{"formula": "TlF", "sg": "Pbcm", "xc": "DD-r²SCANH with spin-orbit coupling", "calculated band gap [eV]": 4.26}
{"formula": "La2IrGe2", "sg": "C2/m, #12", "xc": "r²SCAN+rVV10", "calculated band gap [eV]": 0.00}
{"formula": "LaZnGa", "sg": "P-6m2, #187", "xc": "r²SCAN", "calculated band gap [eV]": 0.00}
{"formula": "ScHfO2Br2", "sg": "Pmm2, #25", "xc": "HSE06+D3", "calculated band gap [eV]": 1.18}
{"formula": "ScGeO2N", "sg": "C2/m, #12", "xc": "HSE", "calculated band gap [eV]": 2.82}
{"formula": "NaCa2Cu2Si2", "sg": "Immm, #71", "xc": "r²SCAN", "calculated band gap [eV]": 0.00}
{"formula": "CsNa2BN2", "sg": "I4/mmm, #139", "xc": "r²SCAN", "calculated band gap [eV]": 3.03}
{"formula": "K4ZnBeO4", "sg": "I222", "xc": "QSGW", "calculated band gap [eV]": 6.92}
{"formula": "Na3VO4", "sg": "Pnma", "xc": "r²SCAN", "calculated band gap [eV]": 4.34}
{"formula": "CsLi2(OH)3", "sg": "P21/m", "xc": "HSE", "calculated band gap [eV]": 6.15}
{"formula": "BSe", "sg": "R-3m, #166", "xc": "HSE", "calculated band gap [eV]": 2.65}
{"formula": "RbTa2AsS2", "sg": "P63/mmc", "case": "no spin", "xc": "r²SCAN+rVV10", "calculated band gap [eV]": 0.00}
{"formula": "PtZrS4", "sg": "P-3m1", "xc": "HSE", "calculated band gap [eV]": 1.17}
{"formula": "Ba2InSbO6", "sg": "Fm-3m", "xc": "HSE", "calculated band gap [eV]": 2.74}
{"formula": "ZrNiP", "sg": "P-6m2", "xc": "GGA-PBEsol", "calculated band gap [eV]": 0.00}
{"formula": "La2MgPd2", "sg": "P4/mbm, #127", "xc": "r²SCAN", "calculated band gap [eV]": 0.00}
{"formula": "BaNb2O3N", "sg": "Pmm2, #25", "xc": "r²SCAN", "calculated band gap [eV]": 0.00}
{"formula": "Mg10Os4SiH24", "sg": "I4/m, #87", "xc": "HSE", "calculated band gap [eV]": 3.13}
{"formula": "Cu3VSe4", "sg": "P-43m", "xc": "DD-r²SCANH with spin-orbit coupling", "calculated band gap [eV]": 1.77}
{"formula": "Cu2ZnSiSe4", "sg": "Pnma, #62", "xc": "HSE", "calculated band gap [eV]": 1.71, "experimental value": "Cu2ZnSiSe4 (orthorhombic, wurtzite-derived, Pmn21): band gap = 2.2 eV"}
{"formula": "rhombohedral TmOF", "xc": "r²SCAN", "remark": "4f levels left out", "calculated band gap [eV]": 5.82}
{"formula": "BaLaAu", "sg": "Cmcm, #63", "xc": "GGA-PBE", "calculated band gap [eV]": 0.00}
{"formula": "Ba3AlN3", "sg": "P6_3/m, #176", "xc": "r²SCAN", "calculated band gap [eV]": 0.56}
{"formula": "MgHgO2", "sg": "R-3m", "xc": "r²SCAN", "calculated band gap [eV]": 2.40}
{"formula": "high-temperature monoclinic BiPO4", "xc": "HSE", "calculated band gap [eV]": 5.29, "experimental value": "band gap = 4.54 eV (powder, diffuse reflectance)"}
{"formula": "CsTiPt5Pb2", "sg": "P4/mmm, #123", "xc": "r²SCAN+rVV10", "calculated band gap [eV]": 0.00}
{"formula": "LaCoCu", "sg": "P-6m2, #187", "xc": "r²SCAN", "calculated band gap [eV]": 0.00}
{"formula": "CuInSnS4 thiospinel", "sg": "Imma, #74", "xc": "HSE", "calculated band gap [eV]": 1.33, "experimental value": "CuInSnS4 (alloy, Fd-3m): band gap = 1.58 eV (80 K, photoluminescence)"}
{"formula": "LaPt2", "sg": "P6_3/mmc, #194", "xc": "r²SCAN", "calculated band gap [eV]": 0.00, "experimental value": "LaPt2 (Fd-3m): band gap = 0 eV (a metal, no gap)"}
{"formula": "PtAl3", "sg": "P6_3/mmc, #194", "xc": "r²SCAN", "calculated band gap [eV]": 0.00}
{"formula": "Mg2PoSe", "sg": "I-42d", "xc": "HSE", "calculated band gap [eV]": 2.33}
{"formula": "PbMg2I6", "sg": "P-3m1, #164", "xc": "r²SCAN+rVV10", "calculated band gap [eV]": 2.88}